{"compound": "Mg3Y3PdCu2", "space_group": "P-62m", "method": "PBEsol", "incompressibility [GPa]": 68}
{"compound": "Ta3V2Ni", "space_group": "Cmmm", "method": "PET-OMat-S (machine-learned potential)", "incompressibility [GPa]": 187}
{"compound": "Ag3Zn6Ga2BO12", "space_group": "I222", "method": "MACE-MPA-0 (machine-learned potential)", "incompressibility [GPa]": 120}
{"compound": "Sc3AuAl2", "space_group": "#123", "method": "PET-OMat-S (machine-learned potential)", "incompressibility [GPa]": 81}
{"compound": "ZnSnSb2", "space_group": "I-42d", "method": "MACE-MPA-0 (machine-learned potential)", "incompressibility [GPa]": 45, "measured": "bulk modulus = 52.6 GPa (polycrystal, from pulse-echo speeds of sound extrapolated to zero porosity)"}
{"compound": "BeHg2S3", "space_group": "#36", "method": "PBEsol", "incompressibility [GPa]": 71}
{"compound": "tetragonal potassium azide", "method": "HSE06", "incompressibility [GPa]": 21, "measured": "bulk modulus = 18.6 GPa (powder, X-ray equation of state)"}
{"compound": "TiSbP3", "space_group": "Pm", "method": "PBEsol", "incompressibility [GPa]": 94}
{"compound": "NbMnRuIr", "space_group": "#216", "method": "r2SCAN", "incompressibility [GPa]": 237}
{"compound": "Ba2CuAuAs2", "space_group": "#12", "method": "MACE-MPA-0 (machine-learned potential)", "incompressibility [GPa]": 49}
{"compound": "Sn5STe4", "space_group": "R-3m", "method": "PET-MAD-S 1.6 (machine-learned potential)", "incompressibility [GPa]": 40}
{"compound": "MgB2S4", "space_group": "#87", "method": "PBEsol", "incompressibility [GPa]": 40}
{"compound": "Ni15In4Sn", "space_group": "#123", "method": "MACE-MPA-0 (machine-learned potential)", "incompressibility [GPa]": 155}
{"compound": "In3Al2AsSb4", "space_group": "#5", "method": "PBEsol", "incompressibility [GPa]": 50}
{"compound": "TiSb3P", "space_group": "#6", "method": "HSE06", "incompressibility [GPa]": 68}
{"compound": "chalcopyrite magnesium silicon arsenide", "method": "PET-OMAD-S (machine-learned potential)", "incompressibility [GPa]": 60}
{"compound": "Mg2B", "space_group": "#164", "method": "PBEsol", "incompressibility [GPa]": 66}
{"compound": "CuBSSe", "space_group": "#9", "method": "PET-OMAD-S (machine-learned potential)", "incompressibility [GPa]": 109}
{"compound": "FeCoNi", "space_group": "#62", "method": "MEAM (force field)", "incompressibility [GPa]": 196, "measured": "FeCoNi (alloy, Fm-3m): bulk modulus = 177 GPa (from single-crystal sound velocities)"}
{"compound": "In3AlP2As2", "space_group": "#42", "method": "SevenNet-0 (machine-learned potential)", "incompressibility [GPa]": 56}
{"compound": "KCaBiI6", "space_group": "P312", "method": "PET-OMAD-S (machine-learned potential)", "incompressibility [GPa]": 10}
{"compound": "LaAl", "space_group": "#63", "method": "PBEsol", "incompressibility [GPa]": 56}
{"compound": "In3GaAs4", "space_group": "Pm-3m", "method": "MACE-MPA-0 (machine-learned potential)", "incompressibility [GPa]": 66}
{"compound": "NaSiGe5", "space_group": "#36", "method": "PBEsol", "remark": "doubtful: the k-mesh, or the interpolation on it, may be too coarse", "incompressibility [GPa]": 46}
{"compound": "CoNi2Zn", "space_group": "#139", "method": "PBEsol", "incompressibility [GPa]": 199}
{"compound": "Ta5Mo2", "space_group": "#166", "method": "EAM (force field)", "incompressibility [GPa]": 207}
{"compound": "CaPt2AlSi", "space_group": "#129", "method": "PET-OMat-S (machine-learned potential)", "incompressibility [GPa]": 113}
{"compound": "chalcopyrite zinc silicon phosphide", "space_group": "#122", "method": "MACE-MPA-0 (machine-learned potential)", "incompressibility [GPa]": 92, "measured": "bulk modulus = 97.5 GPa (powder)"}
{"compound": "HfZr2NbN4", "space_group": "#166", "method": "PET-OMat-S (machine-learned potential)", "incompressibility [GPa]": 252}
{"compound": "MnPd3PtZn3", "space_group": "Pmmm", "method": "PET-OMat-S (machine-learned potential)", "incompressibility [GPa]": 143}
{"compound": "Ru3Co2RhAl6", "space_group": "#65", "method": "PBEsol", "remark": "doubtful: it relaxed to a cell whose proportions differ from the given one's by over 8%", "incompressibility [GPa]": 207}
{"compound": "BaHfP2", "space_group": "C2/m", "method": "r2SCAN", "incompressibility [GPa]": 77}